We ran vdW-DF3-opt2 on PbCl2-type barium dibromide and found that its formation energy per atom is -2.32 eV/atom. Experiment gives BaBr2 (Pnma) a formation enthalpy of -2.61 eV/atom (298 K).
We ran PBE0 on Be3Al2Si6O18 in P6/mcc and found that its unit cell dimension a is 9.213 Å and its c-axis lattice parameter is 9.200 Å. As measured, it has a = 9.209, c = 9.19 Å (beryl).
We ran revTPSS on pseudo-hollandite Cr<sub>5</sub>TlSe<sub>8</sub> and found that its spin moment per Cr atom is 2.69 Bohr magnetons.
When alpha-elemental tin in Fd-3m is calculated with AM05, the elastic modulus C<sub>33</sub> is 61.3 GPa, the elastic modulus C<sub>44</sub> is 29.1 GPa and the elastic modulus C<sub>66</sub> is 29.1 GPa. Measurements on it find a C44 of 36.2 GPa (semiconducting form).
We ran B3LYP on magnesium thioindate (MgIn<sub>2</sub>S<sub>4</sub>) in Imma and found that its rigidity modulus μ of the isotropic aggregate is 29.0 GPa, its isotropic Young's modulus is 76.1 GPa and its isotropic Poisson's ratio is 0.312.
When dicopper tin trisulfide (Cu<sub>2</sub>SnS<sub>3</sub>) in Cc is calculated with OFR2, the volume is 19.7 Å³ per atom. Experimentally, it has a volume of 20.11 Å³/atom (diffraction).
When δ3-molybdenum mononitride is calculated with DFT (r2SCAN), the cohesive energy per atom is 5.72 eV/atom.
We ran RPBE on spinel cadmium dichromium tetraoxide and found that its formation energy per atom is -1.61 eV/atom.